Computed values

| formula | space group | case | expt. | functional | remark | result |
|---|---|---|---|---|---|---|
| La2IrSi3 | Fmmm, #69 | - | - | r2SCAN+rVV10 | - | elastic shear modulus 62 GPa; Young's modulus E 156 GPa |
| TaIr4Si | P21/m | - | - | r2SCAN meta-GGA | - | bulk modulus B 315 GPa |
| Sr3Ca3CuNi4O15 | C2, #5 | - | - | r2SCAN meta-GGA | - | crystallographic density D_x 4.98 g/cm3; E_hull (compound itself excluded from the hull) 31 meV per atom; cohesive energy E_c 4.98 eV per atom |
| CdSb2O6 | Pnma, #62 | - | - | r2SCAN+rVV10 | - | crystallographic density D_x 6.95 g/cm3; E_hull (compound itself excluded from the hull) 10 meV per atom; cohesive energy E_c 4.27 eV per atom |
| Ca2BiRu2O7 | Cmc21 | - | - | r2SCAN+rVV10 | - | crystallographic density D_x 6.74 g/cm3; E_hull (compound itself excluded from the hull) 86 meV per atom; cohesive energy E_c 5.24 eV per atom; DOS at E_F 0.18 per eV per atom |
| CsBaTa2O6F | P4/mmm, #123 | - | - | r2SCAN meta-GGA | - | heat of formation -3.2 eV per atom |
| SrAg2GeS4 | I-42m, #121 | - | - | HSE06+D3 | - | heat of formation -0.9 eV per atom |
| Ru3Zn2 | P-3m1, #164 | - | - | r2SCAN meta-GGA | - | magnetization M 0.0 μB/atom |
| BaSc4Ir4 | P4/nmm | (001) surface | - | r2SCAN meta-GGA | - | E_vac − E_F 2.1 eV |
| Ba3Ta5ReO9(PO4)6 | P1, #1 | - | - | r2SCAN meta-GGA | - | crystallographic density D_x 5.57 g/cm3; cohesive energy E_c 6.33 eV per atom |
| InAl3S4 | P63/mmc, #194 | - | - | r2SCAN+rVV10 | - | theoretical electronic band gap 1.7 eV |
| bismuth telluride | P-3c1, #165 | - | Bi2Te3 (R-3m): density 7.73 g/cm³ (298 K) | optB86b-vdW | - | crystallographic density D_x 7.29 g/cm3; E_hull (compound itself excluded from the hull) 18 meV per atom |
| Ni9Rh2O13 | C2/m, #12 | - | - | r2SCAN meta-GGA | - | maximum atomic magnetic moment μ_max 1.60 μB; spontaneous magnetization 0.00 T; absolute DOS spin polarization at E_F 0.00 %; E(lowest non-FM order) − E(FM) -97 meV per magnetic atom |
| UCrC2 | Pnma | - | - | r2SCAN meta-GGA | - | mean atomic volume 12 Å3/atom |
| BiFeF4 | P4/nnc, #126 | - | - | HSE06 hybrid DFT | - | theoretical electronic band gap 3.1 eV |
| Sc2Hf3N6 | C2/m, #12 | - | - | r2SCAN meta-GGA | - | heat of formation -1.9 eV per atom |
| MnPdHg | Cc, #9 | - | - | r2SCAN meta-GGA | the magnetic order is undecided | magnetization M 0.0 μB/atom |
| ThRu3 | P63/mmc | - | - | r2SCAN meta-GGA | - | elastic shear modulus 61 GPa; Young's modulus E 161 GPa |
| La3AsTe3 | P213, #198 | - | - | DFT (PBEsol) | - | mean atomic volume 30 Å3/atom |
| Zn7Ni8Mn(CN)32 | P-42m | - | - | r2SCAN meta-GGA | - | theoretical electronic band gap 3.2 eV |
| KMn5Ge3 | I4/mmm, #139 | - | - | r2SCAN meta-GGA | - | crystallographic density D_x 5.37 g/cm3; E_hull (compound itself excluded from the hull) 87 meV per atom; cohesive energy E_c 3.29 eV per atom; DOS at E_F 0.43 per eV per atom |
| Cs3Li2SiAs3 | C2/m | - | - | optB86b-vdW | - | magnetization M 0.0 μB/atom |
| LiGdGe30Te24Se8 | Cm, #8 | - | - | r2SCAN+rVV10 | the magnetic order is undecided | E(lowest non-FM order) − E(FM) 0.0 meV per magnetic atom |
| VWMnFe3Al2 | R3m, #160 | - | - | r2SCAN meta-GGA | - | magnetization M 0.0 μB/atom |
| germanium arsenide | C2/c, #15 | - | GeAs (monoclinic layered, C2/m): band gap 0.8 eV (single crystal, 77 K, scanning tunnelling spectroscopy) | HSE06 hybrid DFT | - | theoretical electronic band gap 1.8 eV |
| Rb2OsO5 | Pnma | - | - | r2SCAN meta-GGA | - | bulk modulus B 24 GPa |
| Ni4BeHg2Zn2 | I4/mmm, #139 | - | - | r2SCAN meta-GGA | - | crystallographic density D_x 10.98 g/cm3; E_hull (compound itself excluded from the hull) 130 meV per atom; cohesive energy E_c 2.99 eV per atom; DOS at E_F 0.48 per eV per atom |
| HgIr2Se4 | Fd-3m | - | - | r2SCANh | - | theoretical smallest valence-to-conduction band separation at the same k-point 1.35 eV; theoretical band gap including spin-orbit coupling 1.22 eV; crystallographic density D_x 9.76 g/cm3; E_hull (compound itself excluded from the hull) -9 meV per atom |
| La5Al3Ti3O18 | P-1, #2 | - | - | r2SCAN meta-GGA | - | mean atomic volume 12 Å3/atom |
| RhSnF7 | C2221, #20 | - | - | r2SCAN meta-GGA | - | mean atomic volume 13 Å3/atom |
| Zr7Fe7NiBeSb8 | R3m, #160 | - | - | a learned potential, on a structure that the potential relaxed and DFT didn't | - | MLIP-relaxed volume (no DFT relaxation) 18.37 Å3/atom; ΔE_f with both energy and relaxation from an ML potential instead of DFT -0.446 eV per atom; energy relative to competing phases from a machine-learning potential, on a geometry optimized with the potential but not with DFT 121 meV per atom |
| ZrMoO4 | P21/c, #14 | - | - | SCAN | the magnetic order is undecided | maximum atomic magnetic moment μ_max 0.20 μB; spontaneous magnetization 0.00 T; absolute DOS spin polarization at E_F 0.00 %; E(lowest non-FM order) − E(FM) -3 meV per magnetic atom |